Calculated properties

| Formula | Method | Density [g/cm³] | Mean distance to the nearest neighbour [Å] | Lattice constant a [Å] | Lattice constant c [Å] | Mean distance from the Si site to its 6 nearest neighbours [Å] | experiment |
|---|---|---|---|---|---|---|---|
| stishovite (silicon(IV) oxide) | GGA-PBE | 4.152 | 1.772 | 4.227 | 2.689 | 1.793 | density 4.29 g/cm³ (stishovite, quenched, zero pressure), a = 4.179, c = 2.665 Å (powder) |